First-principles data

DFT-r2SCAN predicts that tetragonal Ba$_{2}$MgF$_{6}$ (space group I4/mmm) has a ΔE$_{f}$ of -4.07 eV atom⁻¹. r2SCAN+D3(BJ) gives monoclinic ScSb$_{3}$Se$_{4}$Te$_{2}$ (space group Pm) a ΔE$_{f}$ of -0.65 eV atom⁻¹. DFT-r2SCAN predicts that tetragonal Co$_{3}$Ni$_{4}$Cu (space group P4mm) has a ΔE$_{f}$ of 0.02 eV atom⁻¹. DFT-PBEsol gives cubic MnCoPtAl (space group F-43m) a ΔE$_{f}$ of -0.52 eV atom⁻¹. DFT-r2SCAN gives Ta4W2Mo3 (space group P-3m1) a ΔE$_{f}$ of -0.15 eV atom⁻¹. DFT-PBEsol predicts that CoIrRu16 (space group C2/m) has a ΔE$_{f}$ of 0.10 eV atom⁻¹. PET-MAD-S 1.6 (machine-learned potential) predicts that K2TeIBr3 (space group Fmm2) has a ΔE$_{f}$ of -1.34 eV atom⁻¹. GAM predicts that monoclinic Ca$_{2}$ZrSnN$_{4}$ (space group P2/m) has a ΔE$_{f}$ of -0.44 eV atom⁻¹. DFT-HSE06 gives monoclinic Bi$_{4}$P$_{4}$TeS$_{3}$ (space group Pm) (remark: doubtful: it includes the strain energy of another functional's geometry) a ΔE$_{f}$ of 0.02 eV atom⁻¹. optB88-vdW gives monoclinic TiV$_{4}$Cr (space group C2/m) (remark: doubtful: it includes the strain energy of another functional's geometry) a ΔE$_{f}$ of 0.02 eV atom⁻¹. DFT-r2SCAN predicts that hexagonal ZrMn$_{6}$AlIn$_{5}$ (space group P-6m2) has a ΔE$_{f}$ of -0.13 eV atom⁻¹. DFT-PBEsol gives Sn5GeSe12 (space group C2) a ΔE$_{f}$ of -0.26 eV atom⁻¹. DFT-HSE06 gives monoclinic gallium(I) tetrachloroaluminate (space group P2$_{1}$/c) (remark: doubtful: it includes the strain energy of another functional's geometry) a ΔE$_{f}$ of -1.39 eV atom⁻¹. vdW-DF-cx predicts that AgNCO (space group R-3) (remark: doubtful: it includes the strain energy of another functional's geometry) has a ΔE$_{f}$ of 0.43 eV atom⁻¹. DFT (LDA) predicts that monoclinic Y$_{4}$CoPd (space group C2/c) (remark: doubtful: it includes the strain energy of another functional's geometry) has a ΔE$_{f}$ of -0.33 eV atom⁻¹. optPBE-vdW gives monoclinic BaO$_{6}$Br$_{2}$ (space group C2/c) (remark: doubtful: it includes the strain energy of another functional's geometry) a ΔE$_{f}$ of -0.89 eV atom⁻¹. Experimentally, it has a formation enthalpy of -0.8668 eV/atom (compiled standard thermochemical table). MACE-MPA-0 (machine-learned potential) gives tetragonal TiRhCu$_{2}$ (space group I4/mmm) a ΔE$_{f}$ of -0.38 eV atom⁻¹. PET-OMat-S (machine-learned potential) predicts that orthorhombic ZrHf$_{2}$Se (space group Cmcm) has a ΔE$_{f}$ of -0.59 eV atom⁻¹. DFT-r2SCAN gives Ag2SnTiS4 (space group Pmn21) a ΔE$_{f}$ of -0.70 eV atom⁻¹. DFT-r2SCAN gives rhombohedral lanthanum scandate (space group R3c) a ΔE$_{f}$ of -3.86 eV atom⁻¹. WC gives orthorhombic Ti$_{2}$VGe$_{6}$ (space group C222) (remark: doubtful: it includes the strain energy of another functional's geometry) a ΔE$_{f}$ of -0.42 eV atom⁻¹. r2SCAN+rVV10 predicts that an atomically thin sheet of orthorhombic TaCoTe$_{5}$ (space group Cmcm) (1L nanosheet) has a ΔE$_{f}$ of -0.15 eV atom⁻¹. rSCAN predicts that tetragonal Ag$_{2}$AlGaTe$_{4}$ (space group I-4) (remark: doubtful: it includes the strain energy of another functional's geometry) has a ΔE$_{f}$ of -0.39 eV atom⁻¹. TM gives cubic TiCrIrZn (space group F-43m) (remark: doubtful: it includes the strain energy of another functional's geometry) a ΔE$_{f}$ of -0.39 eV atom⁻¹.